Calculated properties

r2SCAN gives spinel MnSc2Se4 a Curie Weiss temperature of -34 K. In experiments on MnSc2Se4 (Fd-3m), the Curie-Weiss temperature is -18.4 K (by magnetic susceptibility, on a polycrystal).
r2SCAN+U gives Ba2MoO6Sc [P42/mnm] a bulk over shear modulus of 1.70, a longitudinal sound speed of 6.76 km/s, a transverse sound speed of 3.88 km/s, a mean sound speed of 4.31 km/s, a Debye temperature of 535 K and a minimum lattice thermal conductivity of 1.4 W/(m K).